As measured, BaO (Fm-3m) at ambient pressure has a = 5.52 Å (powder, X-ray diffraction). As measured, BaO (halite type, Fm-3m) at ambient pressure has a density of 6.02 g/cm³. With DFT-r2SCAN, we obtain for rock salt BaO (Fm-3m, #225) (at 2 GPa) an a of 5.498 Å, a crystallographic density Dx of 6.128 g/cm3, a mean nearest-neighbor separation of 2.749 Å, a shortest Ba–neighbor distance in the first coordination shell of 2.749 Å, a largest Ba–ligand distance in the first coordination shell of 2.749 Å and a ΔV/V0 of -2.461 %.

Experimentally, Rh (Fm-3m) has a shear modulus of 150 GPa (fcc), a Young's modulus of 378.93 GPa (polycrystal, 298 K), a C11 of 413 GPa (fcc, 300 K), a C12 of 194 GPa (single crystal) and a C44 of 184.1 GPa (single crystal, 300 K). Calculations on Rh (Fm-3m) with DFT-r2SCAN yield a DOS within ~0.4 eV of EF of 1.357 states/eV per atom, a G_Hill of 168.1 GPa, an E_Hill of 421.0 GPa, a C11 of 455.1 GPa, a C12 of 197.5 GPa and a C44 of 200.9 GPa.

Calculations on AlInAsSb (Pmm2, #25) (-1.2% biaxial strain in the (100) plane) with DFT-r2SCAN yield an elastic strain energy of 3.078 meV atom⁻¹ and a half-trace of the in-plane stress tensor (compression negative) of -1.432 GPa.

With r2SCAN+D3(BJ)-ATM, we obtain for ZrNbWPd (Immm) (+1% uniaxial strain along [010]) a volume per atom of 17 Å3/atom.

With DFT (LDA), we obtain for Sc3MgAg2 (P4/mmm) (remark: doubtful: it includes the strain energy of another functional's geometry) a formation energy from the elements of -0.2 eV/atom.

With rVV10, we obtain for AlInCu2Ag2Ti2 (P-4m2, #115) a DOS within ~0.2 eV of EF of 0.555 states/eV per atom.

With DSH, we obtain for Te2Se (P6_3mc, #186) (+3% uniaxial strain along [1-100], other dimensions held) a calculated energy gap of 0.6 eV.

With DFT-PBEsol, we obtain for AlGa2InAs4 (I-42m, #121) a lowest zone-centre optic mode frequency (negative when imaginary) of 64.82 cm^-1.

With DFT-PBEsol, we obtain for RuRh2Al3 (P4/mmm) a bulk modulus K of 215 GPa.

Calculations on LaPdNiZn (R3m) with DFT-r2SCAN yield a lowest zone-centre optic mode frequency (negative when imaginary) of 76.46 cm^-1.

With GW (G0W0 from r2SCAN), we obtain for CuAgGa2O4 (P2/m) a calculated energy gap of 1.9 eV.

With PET-OMat-S+D3(BJ) (machine-learned potential), we obtain for AlNaSi (P6_3/mmc, #194) (remark: without LO-TO splitting) a top zone-centre optical mode of 468 cm^-1.

Calculations on CaSrSb4 (P-1, #2) (+1% biaxial strain in the (001) plane) with PET-OMat-S (machine-learned potential) yield a volume per atom of 31 Å3/atom.

With DFT-r2SCAN, we obtain for RuSn2 (I4/mcm) (-0.8% biaxial strain in the (100) plane) a calculated energy gap of 0.0 eV.

Calculations on BaMg2P2 (I4/mmm) with DFT-r2SCAN (remark: without LO-TO splitting) yield a top zone-centre optical mode of 354 cm^-1.

With DFT-PBEsol, we obtain for Ga3Cu2La (P6/mmm, #191) (remark: without LO-TO splitting) a top zone-centre optical mode of 250 cm^-1.

Experiment gives TeO2 (P41212) an optical gap of 3.75 eV (α). Calculations on paratellurite (TeO2) with DFT-HSE06 yield a calculated energy gap of 4.2 eV.

Calculations on SrGeN2 (I-42d, #122) with PET-OMat-S+D3(BJ) (machine-learned potential) yield a bulk modulus K of 115 GPa.

With DD-r2SCANH, we obtain for TiGe2C3 (P6_3mc, #186) (on the lattice of TiSi2C3) a calculated energy gap of 1.6 eV.

With DFT-HSE06, we obtain for Ag2Ga2GeO6 (C2/m) (at 3 GPa) (remark: without LO-TO splitting) a top zone-centre optical mode of 693 cm^-1.

Calculations on IrRuSc2 (Fm-3m, #225) with DFT-r2SCAN yield a formation energy from the elements of -0.9 eV/atom.

Calculations on Ba2AuAs (Fm-3m) with vdW-DF yield a volume per atom of 34 Å3/atom.

Calculations on Sr3As2 (P-3m1, #164) with DFT (LDA) yield a volume per atom of 30 Å3/atom.

With mBEEF, we obtain for SnLiP (R-3m, #166) a DOS within ~0.2 eV of EF of 0.072 states/eV per atom.